PBEsol predicts that Cs2PdI6 (I4/mmm, tetragonal) ((001)-plane biaxial strain: +0.5%) has a volume of 40 Å³ per atom. PBE predicts that A15 V3Co has a volume of 13 Å³ per atom. PBE gives Sr2RuSnO6 (P4/mmm, tetragonal) (at p = 4 GPa) (remark: not the ground state; doubtful) a net moment of 0.2 μB per atom. PBEsol predicts that MnP-type VAs (Pnma) has a density of 7.086 g/cm³, a mean distance to the nearest neighbour of 2.410 Å, a lattice constant a of 5.791 Å, a lattice constant b of 3.278 Å, a lattice constant c of 6.216 Å and a mean distance from the V site to its 6 nearest neighbours of 2.514 Å. When it is measured, the density is 6.28 g/cm³ and a = 5.85, b = 3.366, c = 6.289 Å (powder X-ray diffraction, on the paper's own axes). SevenNet-0 (machine-learned potential) gives SnSi3O8 (C2, monoclinic) a shear modulus (Hill average) of 24.57 GPa and a Young's modulus (Hill average) of 43.54 GPa. PBEsol predicts that Zn2STe (P3m1, trigonal) ((11-20)-plane biaxial strain: -2.25%) has a lowest optical phonon at the zone centre (negative if imaginary) of 40.09 cm⁻¹. Stillinger-Weber (force field) predicts that Si-XII (uniaxially strained by -1% along [0001]) has an energy relative to the unstrained cell of 0.427 meV/atom and a uniaxial stress, positive in tension of -0.790 GPa. PET-OMat-S+D3(BJ) (machine-learned potential) gives InGaS2 (P-6m2, hexagonal) ((0001)-plane biaxial strain: +2.25%) an energy relative to the unstrained cell of 7.687 meV/atom and a mean in-plane stress, positive in tension of 2.269 GPa. PET-OMAD-S (machine-learned potential) predicts that GaB3N2Sb2 (P3m1) has an energy of formation of 0.4 eV per atom. PBEsol gives Ce2RuAlO6 (P4/mmm) a net moment of 0.1 μB per atom. PBEsol predicts that AgScO2 (I41/amd, tetragonal) has a volume of 12 Å³ per atom. PBEsol gives A15 Nb3Si (Pm-3n) a density of states within about 0.2 eV of the Fermi level of 1.252 states/eV per atom, a shear modulus (Hill average) of 91.15 GPa, a Young's modulus (Hill average) of 236.7 GPa, an elastic constant C11 of 350.1 GPa, an elastic constant C12 of 118.6 GPa and an elastic constant C44 of 77.63 GPa. PBE+U gives La3CrO6 (Cmc21, orthorhombic) a largest spin moment on one atom of 2.850 μB. MACE-MPA-0 (machine-learned potential) gives Sr3Zr2RuO9 (P4/mmm) a bulk modulus of 154 GPa. PBEsol predicts that CoS (P63/mmc, hexagonal) (at p = 2 GPa) (remark: doubtful) has a mean Fermi velocity of 3.007 10⁵ m/s. EAM (force field) predicts that Ta5Co11 (P4mm, tetragonal) has a volume of 13 Å³ per atom. CHGNet 0.3.0 (machine-learned potential) gives CuIn2GeO6 (P-6m2, hexagonal) ((0001)-plane biaxial strain: +2.4%) a volume of 12 Å³ per atom. PBE+rVV10L gives NaNbSeS (P-6m2, hexagonal) (uniaxially strained by -1.5% along [0001]) a hole mass (harmonic mean over directions) of 0.643 m_e. GFN1-xTB (tight binding) gives GeSi3 (Fmm2, orthorhombic) (uniaxially strained by -1% along [001]) (remark: doubtful: so small a gap may close between the k-points) a calculated band gap of 0.1 eV. MACE-MPA-0+D3(BJ) (machine-learned potential) predicts that Hg2SeTe (R3m, rhombohedral) has a volume of 33 Å³ per atom. PBEsol gives GeSiP2 (Cm, monoclinic) ((010)-plane biaxial strain: +4.5%) a calculated band gap of 0.0 eV. PBEsol gives B2 RhAl a mean Fermi velocity of 5.092 10⁵ m/s, a shear modulus (Hill average) of 100.1 GPa, a Young's modulus (Hill average) of 259.5 GPa, an elastic constant C11 of 314.5 GPa, an elastic constant C12 of 161.7 GPa and an elastic constant C44 of 119.8 GPa. PET-OMAD-S+D3(BJ) (machine-learned potential) predicts that MgCd2ZnSe4 (Amm2, orthorhombic) has a shear modulus (Hill average) of 16.23 GPa, a Young's modulus (Hill average) of 44.42 GPa, a Poisson's ratio (Hill average) of 0.368, a longitudinal speed of sound in a polycrystal of 3.880 km/s, a transverse speed of sound in a polycrystal of 1.770 km/s and an elastic Debye temperature of 202.4 K. MACE-MPA-0 (machine-learned potential) predicts that ZnTe (P6422, hexagonal) (+2.25% biaxial (0001) strain at constant perpendicular cell length) (remark: without LO-TO splitting) has a top optical phonon of 163 cm⁻¹. As measured, unstrained ZnTe (zinc blende, F-43m) has a highest zone-centre phonon of 177 cm⁻¹ (single crystal, 300 K, off-resonance Raman).